## V6MoMn in #65
r²SCAN results
lattice constant a: 5.929 angstrom
unit cell dimension b: 11.96 angstrom
c: 2.964 angstrom
volumetric mass density: 7.213 g/cc
mean nearest-neighbour (NN) spacing: 2.544 angstrom

## Sn3S5Te in #157
LAK results
electron band mass: 0.42 m_e

## ZnTa2O6 in #5, -1.2% biaxial strain in the (001) plane
PET-MAD-S 1.6 (machine-learned potential) results
ΔE vs. the undeformed cell: 2.672 meV/atom
avg. in-plane stress (+ = tension): -2.856 GPa

## PtNi2Ga in #119, at 5 GPa
r²SCAN results
lattice constant a: 3.727 angstrom
c: 7.029 angstrom
volumetric mass density: 13.00 g/cc
mean nearest-neighbour (NN) spacing: 2.561 angstrom
shortest Ga nearest-neighbour distance: 2.561 angstrom
maximum first-shell bond length around gallium: 2.635 angstrom

## Ga3As2Se in P-3m1
r²SCAN results
volumetric mass density: 6.274 g/cc
mean nearest-neighbour (NN) spacing: 2.646 angstrom
lattice constant a: 3.781 angstrom
c: 9.360 angstrom
mean Ga-site bond distance (CN = 6): 2.685 angstrom

## V3IrRh in #63
optB88-vdW results
remark: doubtful: it includes the strain energy of another functional's geometry
ΔE vs. Cmmm order: -0.541 meV/atom

## A15 Nb3Sn
rSCAN results
electronic density of states near the Fermi level (within about 0.2 eV): 1.440 states/eV per atom

## Pd4Ag in #166
GGA-PBEsol results
electronic density of states near the Fermi level (within about 0.2 eV): 1.630 states/eV per atom

## CsNa2AsO4 in I-42m
optB88-vdW results
cell volume per atom: 17 Å³ per atom

## BaBi in #194
SCAN results
theoretical Eg: 0.0 eV

## tetradymite-type Sb2SeTe2 in #166, -1% biaxial strain in the (11-20) plane
HSE06+D3(BJ) results
theoretical direct gap Eg,dir: 0.214 eV
measured: unstrained Sb2SeTe2 (R-3m): band gap 0.34 eV (296 K, optical transmission)

## Au2Sn3Pb in #115
LDA results
remark: doubtful: it includes the strain energy of another functional's geometry
ΔE vs. Pn-3m order: -4.550 meV/atom